According to HSE, La9Al5Se21 (R3, no. 146) has a volume of 26.5 Å³/atom.
At the r²SCAN level, the Nb3W2B6(131) surface (Cmmm, no. 65) shows a surface energy of 2.60 J/m2.
At the r2SCAN+rVV10 level, Sr3Pb2Bi2Te2S6 (P-3m1, no. 164) shows a net moment of 0.00 μB/atom.
At the r²SCAN level, Ag4HgGe2S7 (Cc) shows a volume of 22.7 Å³/atom. Measurements on Ag4HgGe2S7 (Cc) find a volume of 22.32 Å³/atom (diffraction).
According to r²SCAN, Ruddlesden–Popper antiperovskite Li7O2Br3 has a computed band gap of 5.28 eV.
According to r2SCAN+U, Cu16FeIn7O32 (C2, no. 5) has a net moment of 0.00 μB/atom.
According to HSE, tetradymite-type Bi2Te2Se (R-3m) has a computed band gap of 0.57 eV. In the lab, it shows a band gap of 0.3 eV.
According to HSE, Hf4ZnN2 (Cmcm, no. 63) has a computed band gap of 0.00 eV.
According to r2SCAN+rVV10, against HSE06's band edges, the chlorine interstitial (Cl_i) in wurtzite-stannite Ag2HgSnS4 has a defect's donor level, below the conduction-band bottom of 0.38 eV, a defect's acceptor level, above the valence-band top of 0.66 eV and a defect's deepest level, from the nearer band edge of 0.38 eV.
According to r2SCAN+rVV10, the Ba2CuO2I(10-1) surface (P2_1/m, no. 11) has a surface energy of 0.46 J/m2.
According to r2SCAN+U+rVV10, strontium nickel molybdate (I4/m, no. 87) has a net moment of 0.00 μB/atom.
At the r²SCAN level, the BiTa3Nb8O28F4(001) surface (Cmmm, no. 65) (remark: may be polar) shows a surface energy of 1.01 J/m2.
At the r²SCAN level, KSr4(BO3)3 (Ama2, no. 40) shows a net moment of 0.00 μB/atom.
According to r²SCAN, an isolated Se impurity in Ta3AlC2 (P6_3/mmc, no. 194) has a heat of solution of Se of 1.78 eV, a heat of solution of Se at saturation of 3.21 eV and a change of volume by one atom of Se of 0.6 Å³.
At the r2SCAN+U, with Pm³⁺ and U = 5 eV level, Pm2SeO6 (P2_1/c, no. 14) (U: 5, valence: 3) shows a position of the highest filled 4f level by r2SCAN+U of -3.4 eV and a position of the lowest empty 4f level by r2SCAN+U of 4.4 eV.
According to HSE06, as a correction to r2SCAN+rVV10, the (010) surface of CdAlSbTe (Pmn21) has an ionisation energy by HSE06 of 5.15 eV and an electron affinity by HSE06 at the most stable face of 3.09 eV.
At the r²SCAN level, Fe2Pt5 (C2/c, no. 15) shows a volume of 14.7 Å³/atom.
According to r2SCAN+rVV10, boron nitride (Fmm2, no. 42) has a computed band gap of 3.89 eV. As measured, BN (hexagonal, P63/mmc) has a band gap of 5.8 eV (298 K).
At the r²SCAN level, BaCdO2 (Pnma, no. 62) shows a density of 6.91 g/cm³, an energy above competing phases of -22 meV/atom and a cohesive energy of 4.25 eV/atom.
According to r2SCAN+U, scaled to measurement, Li2CdCl4 (Imma, no. 74) has an energy of Mn²⁺'s emission from r2SCAN+U of 1.97 eV.
At the r²SCAN level, HoNiAl4 (Cmcm) shows a root-mean-square Fermi velocity of 6.17 10⁵ m/s, a plasma frequency along a of 5.22 eV, a plasma frequency along b of 2.91 eV and a plasma frequency along c of 4.82 eV.
According to HSE, Zr(HF)(HNO3)15(XeF2)12(NO3)Xe3F7 (Cm, no. 8) has a computed band gap of 0.49 eV.
At the r²SCAN level, Sc2VRe3 (R-3m) shows a density of 11.46 g/cm³, an energy above competing phases of -7 meV/atom, a cohesive energy of 6.24 eV/atom and a states at Fermi level of 0.58 per eV per atom.
According to HSE, alpha-Bi2O2(SeO3) (Aem2, no. 39) has a computed band gap of 4.06 eV.
According to r²SCAN, HfCu2Al5 (I4/mmm, no. 139) has a net moment of 0.00 μB/atom.
According to a fit to the RPA's screening (on r2SCAN's bands), SrAlSiN3 (P2_1, no. 4) has an inverse range of the screening of 1.41 Å⁻¹.
At the HSE level, NiAs-type beryllium selenide shows a computed least direct gap of 3.27 eV. In the lab, BeSe (zincblende, F-43m) shows a smallest direct gap of 5.5 eV (direct gap at zone centre).
According to r²SCAN, the Be15RuO16(021) surface (Cm, no. 8) has a surface energy of 1.14 J/m2.
At the r²SCAN level, the (0001) surface of Zr6O2N (P-31m) shows a work function of 3.99 eV.
According to r2SCAN+rVV10, Sc3MoN4 (I-43m, no. 217) has a bulk modulus of 242 GPa.
At the RPBE level, the (001) surface of layered perovskite Sr2MoO4 (I4/mmm) shows an adsorption energy of Cl by RPBE of -2.19 eV.
At the r²SCAN level, the CaPt4Ga2(301) surface (P4_2/mnm, no. 136) shows a surface energy of 1.44 J/m2.